Computed values

PBE+D3(BJ) gives orthorhombic Sn$_3$MgO$_4$ in Amm2 (under biaxial strain of +1.6% in the (001) plane) a volume of 17.6 Å³/atom. PET-OMat-S (machine-learned potential) gives rhombohedral ordered AlAs$_{0.2}$Sb$_{0.8}$ in R3m (under biaxial strain of -2% in the (0001) plane) a volume of 28.0 Å³/atom. LDA predicts that hexagonal Sc$_2$YAlO$_6$ in P$\bar{6}$m2 (external pressure of 16 GPa) has a volume of 11.0 Å³/atom. r2SCAN predicts that elpasolite K$_2$NaAlF$_6$ has a volume of 13.1 Å³/atom. Experimentally, K2NaAlF6 (Fm-3m) has a volume of 13.36 Å³/atom (diffraction). LDA gives trigonal BaAlSiH in P3m1 (under biaxial strain of -2.4% in the (0001) plane) a volume of 19.5 Å³/atom. PBE gives trigonal Ag$_2$PbAsI in P3m1 (under biaxial strain of +1.5% in the (0001) plane) a volume of 29.3 Å³/atom. PET-OMAD-S (machine-learned potential) gives orthorhombic ScNbN$_2$O in Cmmm a volume of 16.1 Å³/atom. PET-OMat-S (machine-learned potential) predicts that monoclinic RuCo$_3$NiSi$_{10}$ in Cm (under uniaxial strain of +2% in the [010] direction) has a volume of 13.5 Å³/atom. PET-OMat-S (machine-learned potential) gives tetragonal SrInSi$_2$ in P4/mmm (external pressure of 0.5 GPa) a volume of 22.6 Å³/atom. PBEsol predicts that AlB2-type YSi$_2$ has a volume of 18.6 Å³/atom. In experiments on it, the volume is 17.71 Å³/atom (diffraction). PBE+U gives trigonal K$_2$Bi$_2$Mn$_2$O$_7$ in P$\bar{3}$m1 a volume of 20.8 Å³/atom. MACE-MPA-0 (machine-learned potential) gives Ca6SiGeO2 in Imm2 (+2.4% uniaxial strain along [100]) a volume of 22.0 Å³/atom. PET-MAD-S 1.6 (machine-learned potential) gives tetragonal GeSb$_2$Te$_4$ in I$\bar{4}$m2 (external pressure of 1 GPa) a volume of 31.1 Å³/atom. LDA predicts that ZrGeO4 in I-4m2 has a volume of 12.2 Å³/atom. Experiment gives ZrGeO4 (I41/a) a volume of 10.41 Å³/atom (diffraction). r2SCAN gives hexagonal Ti$_2$P in P$\bar{6}$2m a volume of 14.7 Å³/atom. PET-MAD-S 1.6 (machine-learned potential) predicts that cubic RbNbF$_3$ in Pm$\bar{3}$m has a volume of 16.0 Å³/atom. rigid-ion Morse (force field) gives monoclinic SrAl$_4$O$_7$ in C2/c (under uniaxial strain of -3.6% in the [100] direction) a volume of 12.4 Å³/atom. Experimentally, unstrained SrAl4O7 (C2/c) has a volume of 13.03 Å³/atom (diffraction). PBE+D3(BJ) predicts that 8H-ZnS in P6$_3$mc (initially P63mc, polymorph 1) has a volume of 19.6 Å³/atom. Experiment gives ZnS (P63mc) a volume of 19.71 Å³/atom (8-layer polytype, diffraction). PBEsol gives cubic ordered Ge$_{0.5}$Si$_{2.5}$N$_4$ in F$\bar{4}$3m a volume of 8.5 Å³/atom. PET-OMAD-S (machine-learned potential) predicts that rhombohedral ordered Ga$_{0.6}$Al$_{0.4}$P$_{0.4}$Sb$_{0.6}$ in R3m has a volume of 25.0 Å³/atom. rigid-ion Morse (force field) predicts that alpha-Li$_2$O has a volume of 8.2 Å³/atom. Experimentally, it has a volume of 8.22 Å³/atom (diffraction). PBEsol predicts that wurtzite MgO in P6$_3$mc has a volume of 11.9 Å³/atom. In the lab, MgO (Fm-3m) shows a volume of 9.35 Å³/atom (300 K, diffraction). RPBE gives orthorhombic VPtNi in Imm2 a volume of 13.4 Å³/atom. revPBE predicts that monoclinic Pt$_3$NiGe$_2$Si$_2$ in Pm (under uniaxial strain of -1.2% in the [001] direction) has a volume of 15.7 Å³/atom.